Calculated properties

Within DFT-r2SCAN, rhombohedral B2 Be1 O7 Si1 Sr1 (R3) is found to have a V/N of 12.7 Å³/atom.

trigonal Hf3 Mo4 S14 (P312) was studied in r2SCAN+rVV10, where its V/N equals 20.8 Å³/atom.

Within r2SCAN+U, monoclinic Mo1 Nb1 O5 (Cm) (remark: the magnetic order is undecided) is found to have a maximum local magnetic moment of 0.43 μ_B, a magnetization of 0.12 T and an energy advantage of parallel spin alignment over the best alternative arrangement of 0.0 meV per magnetic atom.

monoclinic As3 Ir1 Si3 (P2_1) was studied in DFT-r2SCAN, where its heat of formation equals -0.30 eV per atom.

Within DFT-r2SCAN, Al2HfO5 (P21/c) is found to have a crystal density of 5.79 g/cm^3 and a cohesive energy (E_coh) of 6.88 eV per atom.

PtGa (P213) was studied in DFT-r2SCAN, where its V/N equals 14.9 Å³/atom.

orthorhombic Cr1 La1 O1 S2 (Pnma) was studied in DFT-r2SCAN, where its crystal density equals 5.09 g/cm^3, its decomposition energy (negative if stable) equals -26 meV atom⁻¹ and its cohesive energy (E_coh) equals 5.52 eV per atom.

Li2O2 (P-62m) was studied in DFT-HSE06, where its theoretical smallest valence-to-conduction band separation at the same k-point equals 5.20 eV. In the lab, Li2O2 (P63/mmc) shows an optical gap of 3.0 eV (powder, 295 K, UV/Vis diffuse reflectance).

The (10-10) surface of Mg3Se2S (P63/mmc) was studied in r2SCAN+rVV10, where its γ_surf equals 0.73 J/m^2.

Within DFT-r2SCAN, Li2PtAl (F-43m) is found to have a net magnetization of 0.00 μB per atom.

tetragonal perovskite TiSnO3 was studied in DFT-r2SCAN, where its electronic dielectric constant equals 6.12, its lowest optical phonon frequency at Γ equals 74 cm^-1 and its top of the phonon spectrum at Γ with the LO–TO correction applied equals 917 cm^-1.

AgS (F-43m) was studied in DFT-r2SCAN, where its spin polarization of the current (negative for minority spin) equals 0.00 %, its minimum plasma frequency over all directions equals 5.26 eV, its max. eigenvalue of the ωp tensor equals 5.26 eV, its resistivity × mean free path (ρλ) equals 9.5 10⁻¹⁶ Ω m², its (ρλ)_min (best transport axis) equals 9.5 10⁻¹⁶ Ω m² and its resistivity–mean free path product along the least favorable axis equals 9.5 10⁻¹⁶ Ω m².